{"compound": "CdMg₃S₄", "space_group": "No. 166", "method": "HSE06 hybrid DFT", "average volume per atom [Å3/atom]": 18.2}
{"compound": "BaZn₂SiSn", "space_group": "No. 107", "method": "SevenNet-0 (machine-learned potential)", "average volume per atom [Å3/atom]": 23.9}
{"compound": "In₄PAsSb₂", "space_group": "No. 8", "method": "r2SCAN+SOC", "average volume per atom [Å3/atom]": 31.0}
{"compound": "A15 V₃Pd", "space_group": "No. 223", "method": "LAK", "average volume per atom [Å3/atom]": 14.3, "observed": "volume = 14.07 Å³/atom (diffraction)"}